Crystal, Symmetry, measured, Theory, Volume [Å³ per atom]
La4As3N, "Pm-3m, No. 221", -, RPBE, 28
Pt2CdZn intermetallic, "P4/mmm, No. 123", volume 15.22 Å³/atom (diffraction), r2SCAN meta-GGA, 16
ilmenite-type ZnSnO3, R-3, -, SevenNet-0 (machine-learned potential), 12
In2GaAlSb4, Pmm2, -, r2SCAN meta-GGA, 32
BaAl2Te4 (barium aluminum telluride), "I422, No. 97", BaAl2Te4 (P4/nbm): volume 34.77 Å³/atom (diffraction), DFT (PBEsol), 34
TiGe2O6, C2, -, rigid-ion Morse (force field), 18
Ti4CoIr3Sb4 (titanium cobalt iridium antimonide), "P-43m, No. 215", -, DFT (PBEsol), 18
awaruite (Ni3Fe), -, volume 11.14 Å³/atom (diffraction), MEAM (force field), 11
CdZnO2 (cadmium zinc oxide), "P-4m2, No. 115", -, SevenNet-0 (machine-learned potential), 15
Al, Fm-3m, volume 16.60 Å³/atom (diffraction), DFT (PBEsol), 16
ZrNBr, R-3m, ZrNBr (Pmmn): volume 21.37 Å³/atom (diffraction), PBE+D3(BJ), 19
CuInO2, P3m1, CuInO2 (R-3m): volume 13.60 Å³/atom (diffraction), DFT (PBEsol), 14
Mg4S3Te, "Pm, No. 6", -, PBE+D3, 25
MgZn2CdO4 (magnesium zinc cadmium oxide), "Pm, No. 6", -, DFT (PBEsol), 13
Co2RhAl3, P-3m1, -, SevenNet-0 (machine-learned potential), 12
W, Im-3m, "volume 15.85 Å³/atom (298 K, diffraction)", CHGNet 0.3.0 (machine-learned potential), 16